Computed values

Task: estimate the r2SCAN+D3(BJ)-ATM result for Ag5PdBa6 (Cmmm, #65).
Answer: DOS within ~0.4 eV of E_F 0.755 states/eV per atom

Task: estimate the DFT (PBEsol) result for a substitutional vanadium impurity at the Ta site in a sheet of TaHf2S3Se3 (V doping level: 25%).
Answer: DOS within ~0.4 eV of E_F 0.358 states/eV per atom, spin polarization around the Fermi energy 16.00 %, net spin magnetization integrated over the cell 2.116 μB and largest local magnetic moment (spin contribution) 1.664 μB

Q: What does OFR2 give for a Hf_Ca center in IrLaCa (Pnma, #62) (1 of 8 replaced)?
A: The DOS within ~0.4 eV of E_F is 0.683 states/eV per atom.

Task: estimate the r2SCAN meta-GGA result for a (110) slab of Zr8N2O3 (C2/m, #12) (slab thickness = 16.4 Å).
Answer: work function Φ 3.13 eV

Q: What does DFT (PBEsol) give for a (100) slab of AlPt5 (C2/m, #12) (slab thickness = 11.5 Å)?
A: The DOS within ~0.2 eV of E_F is 0.814 states/eV per atom.

Task: estimate the DFT (PBEsol) result for a (010) slab of vanadyl molybdate (VMoO5) (Cm, #8) (slab thickness = 3.7 Å).
Answer: computed VBM–CBM gap 0.22 eV
Experiment gives bulk VMoO5 (P4/n) an optical gap of 0.9 eV (direct allowed extrapolation, lower of two edges, photoacoustic spectroscopy).

Task: estimate the DFT (PBEsol) result for RbLiH2Br2Cl2 (C2).
Answer: reciprocal of the direction-averaged inverse hole effective mass 1.528 m_e, G_Hill 5.84 GPa, Young's modulus E in the Hill approximation 15.13 GPa, max. Γ phonon freq. (computed cell) 1297 cm⁻¹, mixing enthalpy with respect to I222 RbLiH2Cl4 and I222 RbLiH2Br4 -1.148 meV per atom and Voigt-Reuss-Hill Poisson ratio ν_VRH 0.294

Task: estimate the rMS-RPBEl result for SnCa6SiO2 (P4/mmm, #123).
Answer: mixing enthalpy with respect to Pm-3m Ca3SnO and Pm-3m Ca3SiO 3.549 meV per atom

Q: What does r2SCAN+D3(BJ)-ATM give for a (100) slab of Ga5As4Sb (I-4, #82) (slab thickness = 18.2 Å)?
A: The EA is 3.58 eV.

Q: What does r2SCAN meta-GGA give for a neutral Ga vacancy in InGaAs2 (Pmc21) (32-atom cell)?
A: The mean outward NN displacement Δr around the defect is -0.219 Å and the largest displacement magnitude among host-lattice atoms is 0.289 Å.

Task: estimate the BEEF-vdW result for TaGe (F-43m, #216).
Answer: DOS within ~0.4 eV of E_F 0.866 states/eV per atom

Task: estimate the SG4 result for Sn substituting for Ga in In3GaBi4 (P-43m) (1 in 4) (remark: doubtful: it includes the strain energy of another functional's geometry).
Answer: ΔE_sub -0.21 eV

Q: What does HSE06 hybrid DFT give for the (001) surface of Au3Ag4 (C2/m) (12.5 Å film)?
A: The computed VBM–CBM gap is 0.00 eV.

Task: estimate the vdW-DF2 result for a Zn_Ga center in GaInBa2O5 (Ima2, #46) (1 of 4 replaced) (remark: doubtful: the moment doesn't fit the electron count, so bands are partly filled on this k-mesh).
Answer: net spin magnetization integrated over the cell 0.776 μB and largest local magnetic moment (spin contribution) 0.115 μB

Q: What does r2SCAN meta-GGA give for Y2MoWAs6 (Pm)?
A: The D_calc is 5.006 g/cm³, the ⟨d_NN⟩ is 2.496 Å, the lattice parameter a is 7.370 Å, the b-axis length is 4.257 Å, the lattice parameter c is 10.11 Å and the β (conventional cell) is 108.4 degrees.

Task: estimate the BEEF-vdW result for a (100) slab of Pt2MnTa (I4/mmm, #139) (slab thickness = 3.9 Å).
Answer: spin polarization around the Fermi energy -11.66 % and largest local magnetic moment (spin contribution) 3.932 μB

Q: What does PET-OMAD-S+D3(BJ) (machine-learned potential) give for a (010) slab of WYN3 (Pmc2_1, #26) (slab thickness = 11.8 Å)?
A: The surface energy γ is 1.60 J m⁻².

Task: estimate the r2SCAN+rVV10 result for the (110) surface of MnPd2Sn (Fm-3m) (4.5 Å film).
Answer: work function Φ 4.34 eV

Q: What does MS-PBEl give for RbClF (I4/mmm, #139) (remark: doubtful: it includes the strain energy of another functional's geometry)?
A: The enthalpy of formation is -1.76 eV atom⁻¹.

Q: What does HSE06 hybrid DFT give for a neutral V_Pb center (site 4 of 4) in Pb7Se6Te (P-1, #2) (cell size N_atoms = 28)?
A: The computed widest gap in the density of states around E_F is 0.960 eV and the computed ε(lowest unoccupied) − ε(highest occupied) is 0.000 eV.

Q: What does PBEsol+U give for Cr2O3 (Immm) (remark: not the ground state)?
A: The largest local magnetic moment (spin contribution) is 2.914 μB.
Experiment gives Cr2O3 (R-3c) an ordered moment of 2.48 μB (for Cr, by spherical neutron polarimetry).

Q: What does HSE12 give for NiBe5MgO8 (Immm, #71)?
A: The mean atomic volume is 7.0 Å³/atom.

Task: estimate the PET-MAD-S 1.6 (machine-learned potential) result for a neutral V_Mg center (next to 3 In, 7 Mg and 3 Zn) in InZnMg3 (C2/m, #12) (30-atom host supercell, chemical potentials taken from the elemental phases).
Answer: energy of formation 0.91 eV

Task: estimate the r2SCAN meta-GGA result for HgSn5Se6 (C2/m, #12).
Answer: DOS within ~0.4 eV of E_F 0.256 states/eV per atom